We ran r2SCAN on Pb3TiO5 in P21 and found that its calculated direct band gap is 3.26 eV and its calculated band-gap energy (incl. SOC) is 2.85 eV.
When AgNiCo3O8 in C2/m is calculated with r2SCAN+U, the calculated direct band gap is 0.09 eV.
We ran r2SCAN on AgO$_{6}$TeV in P-31c and found that its calculated direct band gap is 0.42 eV and its calculated band-gap energy (incl. SOC) is 0.15 eV.
We ran r2SCAN on Tb2Cu(SO4)2(TeO3)2 in P-1 (remark: 4f levels left out) and found that its calculated direct band gap is 1.70 eV and its calculated band-gap energy (incl. SOC) is 1.69 eV.
When Sr2HoNbO6 in P21/c is calculated with r2SCAN (remark: 4f levels left out), the calculated direct band gap is 3.88 eV.
We ran r2SCAN on Cu$_{2}$MgS$_{2}$Se$_{2}$Si in Fmm2 and found that its calculated direct band gap is 1.67 eV.
We ran r2SCAN+U on CsFeO2 in Fd-3m and found that its calculated direct band gap is 3.97 eV.
When F$_{6}$GaV in R-3 is calculated with r2SCAN+U, the calculated direct band gap is 1.93 eV.
We ran r2SCAN+rVV10 on AsSe2 in C2 and found that its calculated direct band gap is 1.40 eV.
We ran r2SCAN on BZBP (Ba3ZnB5O10(PO4)) in Pmn21 and found that its calculated direct band gap is 5.57 eV.
We ran r2SCAN on Lu$_{15}$O$_{24}$Y in C2 and found that its calculated direct band gap is 4.09 eV.
When Ge$_{2}$S$_{3}$ in Pnma is calculated with r2SCAN+rVV10, the calculated direct band gap is 0.66 eV.
When Ba4SnTe5 in I4 is calculated with r2SCAN+rVV10, the calculated direct band gap is 2.10 eV and the calculated band-gap energy (incl. SOC) is 1.77 eV.
When Ca$_{4}$O$_{10}$Ti$_{3}$ in I4/mmm is calculated with r2SCAN, the calculated direct band gap is 2.73 eV.
We ran r2SCAN+U on LaNaNiO$_{6}$W in P2$_{1}$/m and found that its calculated direct band gap is 3.65 eV and its calculated band-gap energy (incl. SOC) is 3.54 eV.
When tetragonal zinc diphosphide is calculated with r2SCAN, the calculated direct band gap is 1.75 eV. Experiment gives ZnP2 (P43212) a smallest direct gap of 2.46 eV (optical spectra).
When Hg2CdTe3 in Cc is calculated with r2SCAN+rVV10, the calculated direct band gap is 0.06 eV and the calculated band-gap energy (incl. SOC) is 0.00 eV.
When O$_{10}$Sc$_{2}$Si$_{3}$Sr in P2$_{1}$/m is calculated with r2SCAN, the calculated direct band gap is 5.42 eV.
We ran r2SCAN on CuHg2BS4 in I-4 and found that its calculated direct band gap is 0.44 eV and its calculated band-gap energy (incl. SOC) is 0.43 eV.
We ran r2SCAN on Cu$_{3}$S$_{3}$SeV in R3m and found that its calculated direct band gap is 1.47 eV.
When Zn3TeSe2 in Cc is calculated with r2SCAN+rVV10, the calculated direct band gap is 1.73 eV and the calculated band-gap energy (incl. SOC) is 1.57 eV.
We ran r2SCAN+rVV10 on NH$_{3}$ (azane) in P2$_{1}$3 and found that its calculated direct band gap is 5.06 eV.
We ran r2SCAN on Mg$_{2}$SiO$_{4}$ (dimagnesium silicate) in Cmc2$_{1}$ and found that its calculated direct band gap is 5.75 eV. Measurements on Mg2SiO4 (forsterite, Pnma) find a band gap of 8.8 eV (298 K, approximate value).
We ran r2SCAN+rVV10 on MoO$_{2}$(HPO$_{4}$)·H$_{2}$O in P2$_{1}$/m and found that its calculated direct band gap is 3.66 eV.